Simulation summary

compound & symmetry & system & theory & volume [Å³ per atom] & experiment \\
\hline
Co2GaMnZr2 & R-3m & - & r²SCAN & 15.2 & - \\
H13Mg2Rh5 & P4/mmm & - & r²SCAN & 8.8 & - \\
Os5Si6Ti5W2 & P1 & - & PBE & 14.5 & - \\
perovskite CoF3Na & - & - & PBE & 12.2 & volume = 11.83 Å³/atom (293 K, diffraction) \\
HKO4S & P2_12_12_1 & - & r2SCAN+rVV10 & 13.1 & HKO4S (Pbca): volume = 13.95 Å³/atom (diffraction) \\
Ce2Ir2Li2Mg & Cmmm & - & r²SCAN & 22.6 & - \\
Be3OsW2 & P6_3/mmc & - & r²SCAN & 11.7 & - \\
CrMn7O12 & C2/c & - & r2SCAN+U & 10.5 & - \\
CoKO6Si2 & C2/c & non-spin-polarized & r²SCAN & 10.7 & - \\
F7HIK & Amm2 & - & r²SCAN & 14.7 & - \\
Ba2HfO6U & Fm-3m & - & r²SCAN & 16.1 & - \\
half-Heusler BiPdSc & - & - & PBE & 23.1 & - \\
Cs2CuS4Ta & Fddd & - & HSE06 & 32.1 & - \\
Br3IRa2 & Pmn2_1 & - & r2SCAN+rVV10 & 37.7 & - \\
AlBrLu2O4 & Cmcm & - & PBE & 14.4 & - \\
CsCl-type MgSc & - & - & PBE & 23.3 & - \\